DFT results

We ran DFT-LDA on BaAl$_2$TiO$_6$ in P4/mmm, tetragonal (remark: doubtful: it includes the strain energy of another functional's geometry) and found that its ΔE$_f$ is -2.92 eV per atom.
Experiment gives GeSe (Pnma) a formation enthalpy of -50.3 kJ/mol, or -0.26066 eV/atom (298.15 K). We ran DFT-LDA on germanium(II) selenide in P6$_3$/mmc, hexagonal (remark: doubtful: it includes the strain energy of another functional's geometry) and found that its ΔE$_f$ is -0.14 eV per atom.
We ran PBEsol+U on a sheet of ZnH2O2 and found that its IP is 3.93 eV.
When Ge3Si3N8 in Pm (+1.6% biaxial strain in the (010) plane, other dimensions held) is calculated with GGA-PBEsol, the electron effective mass m* is 0.35 m_0.
When InBP$_2$ in P$\bar{4}$m2, tetragonal (+1% biaxial strain parallel to (001)) is calculated with HSE, the calculated lowest direct band-gap energy E$_{dir}$ is 1.211 eV.
We ran GW (G₀W₀@LDA) on lithium hydride in Fm$\bar{3}$m, cubic (under uniaxial strain of -1.6% in the [111] direction) and found that its calculated VBM–CBM gap is 4.61 eV.
In the lab, GaN (P63mc) shows a volume of 11.52 Å³/atom (diffraction). When rock-salt GaN in Fm-3m is calculated with GFN1-xTB (tight binding), the volume is 11.0 Å^3/atom.
We ran GGA-PBE on cubic VFeSb and found that its volume is 16.2 Å^3/atom.